| compound | symmetry | system | functional | remark | result | expt. |
|---|---|---|---|---|---|---|
| Sc2BGe2 | I4/mmm | - | DFT-PBE | without LO-TO splitting | highest zone-center phonon frequency 819 cm⁻¹ | - |
| Co8Ta3Mo | #156 | - | MACE-MPA-0 (machine-learned potential) | - | lowest optical phonon at the zone centre (negative if imaginary) 68.04 cm⁻¹ | - |
| Al5P3As2 | R3m | - | TPSS | - | theoretical band gap 1.44 eV | - |
| Ru2SrBaO6 | #123 | +2% uniaxial strain parallel to [110] | SevenNet-0 (machine-learned potential) | - | energy relative to the unstrained cell 2.248 meV/atom; uniaxial stress, positive in tension 2.789 GPa | - |
| AlGa3O6 | #8 | +3% uniaxial strain parallel to [001] | PBE0@PBE | - | theoretical smallest direct gap 5.338 eV | Al0.5Ga1.5O3 (alloy, monoclinic beta, C2/m): band gap 5.15 eV (film, XPS energy loss onset) |
| Co7Cu | #123 | -1.5% (001) biaxial strain, out-of-plane dimension fixed | MACE-MPA-0 (machine-learned potential) | - | energy relative to the unstrained cell 6.890 meV/atom; mean in-plane stress, positive in tension -7.065 GPa | - |
| B2NSb | #187 | - | DFT (LDA) | - | formation energy 1.48 eV per atom | - |
| GeFe2O4 | #227 | ε_biax = +0.75% in the (111) plane | DFT-PBEsol | doubtful | strain normal to the (111) plane -0.918 % | - |
| Mo2SeS3 | - | sheet, +1.6% equibiaxial in-plane strain | CHGNet 0.3.0 (machine-learned potential) | - | energy relative to the unstrained cell 7.179 meV/atom; mean in-plane stress, positive in tension 2.272 N/m | - |
| ZrTa3Si4 | Pm | - | PET-MAD-S 1.6 (machine-learned potential) | - | shear modulus (Hill average) 108.8 GPa; Young's modulus (Hill average) 273.2 GPa; Poisson's ratio (Hill average) 0.256; longitudinal speed of sound in a polycrystal 5.771 km/s; transverse speed of sound in a polycrystal 3.307 km/s; elastic Debye temperature 438.0 K | - |
| hcp Y | #194 | +1.5% uniaxial strain parallel to [11-20] | LDA (VWN) | - | density of states within about 0.2 eV of the Fermi level 2.009 states/eV per atom; mean Fermi velocity 2.566 10⁵ m/s | - |
| Ni3PtRu3Ge4 | #156 | ε_biax = -0.75% in the (0001) plane | DFT-PBEsol | - | density of states within about 0.4 eV of the Fermi level 0.711 states/eV per atom; energy relative to the unstrained cell 1.766 meV/atom; mean in-plane stress, positive in tension -2.571 GPa | - |
| wurtzite ZnTe | P63mc | - | PBE+SOC | - | hole mass (harmonic mean over directions) 0.174 m_e | ZnTe (zincblende, F-43m): hole mass 0.6 m_e |
| Sn3SrBa2O9 | #65 | - | DFT-PBEsol | - | density 6.904 g/cm³; mean distance to the nearest neighbour 2.215 Å; lattice constant a 5.807 Å; lattice constant b 17.41 Å; lattice constant c 4.104 Å; mean distance from the Sn site to its 6 nearest neighbours 2.052 Å | - |
| NbZrCN | #160 | - | DFT-PBEsol | - | volume 11.5 Å³ per atom | - |
| tetragonal TiSrO3 | - | - | rigid-ion Morse (force field) | doubtful | volume 12.1 Å³ per atom | volume 11.84 Å³/atom (diffraction) |